Within diffusion Monte Carlo on cohesion (with LDA's fixed nodes, against r2SCAN), YScSi2O7 (P2/c, No. 13) is found to have a cohesive energy correction ΔE_coh from diffusion quantum Monte Carlo of 0.07 eV atom⁻¹. Ba2SiSe3S (P2_1, No. 4) was studied in r2SCAN+rVV10, where its magnetic moment per atom equals 0.0 μB/atom. Within DFT-r2SCAN, the (312) face of Hf2Ga (I4/mcm, No. 140) is found to have a WF of 4.0 eV. Within DFT-r2SCAN, LaCu3Ru4O12 (Im-3) is found to have a cell volume per atom of 10 A^3/atom. Within r2SCAN+DMFT at 600 K with a fixed double counting, Fe7Co2 (P-3m1, No. 164) is found to have a magnetic-ion contribution to the states at the poorer edge of the DMFT gap (0 if there is no gap or a wide band sets it) of 0.00 % and a mean long-time local moment on iron in dynamical mean-field theory of 1.89 μB. The (221) face of L21 Rh2MnSn was studied in DFT-r2SCAN, where its surface energy equals 1.8 J m⁻². Within DFT-HSE06, Ag2ZnGeTe4 (I-4, No. 82) is found to have a calculated smallest direct gap of 0.86 eV. Li6MoN4 (P4_2/nmc, No. 137) was studied in r2SCAN+rVV10, where its mass density equals 3.02 g/cm3, its formation energy ΔE_cp relative to the most competing phases equals -226 meV per atom and its cohesive energy (E_coh) equals 4.06 eV atom⁻¹. Rb3Te2S (P-62m, No. 189) was studied in AFQMC on cohesion (against r2SCAN+rVV10), where its change in cohesive energy on going from DFT to auxiliary-field QMC equals -0.09 eV atom⁻¹. Within DFT-r2SCAN, LiH2PO4 (Pna2_1, No. 33) is found to have a cell volume per atom of 10 A^3/atom. Experiment gives it a volume of 10.29 Å³/atom (diffraction). Within DFT-r2SCAN, the (201) face of ordered ScTe0.75Se0.25 (Cmmm, No. 65) is found to have a surface energy of 0.4 J m⁻². Sc4Ir3 (R-3, No. 148) was studied in DFT-r2SCAN, where its mass density equals 10.38 g/cm3, its formation energy ΔE_cp relative to the most competing phases equals 44 meV per atom, its cohesive energy (E_coh) equals 6.32 eV atom⁻¹ and its DOS at the Fermi level equals 0.30 per eV per atom.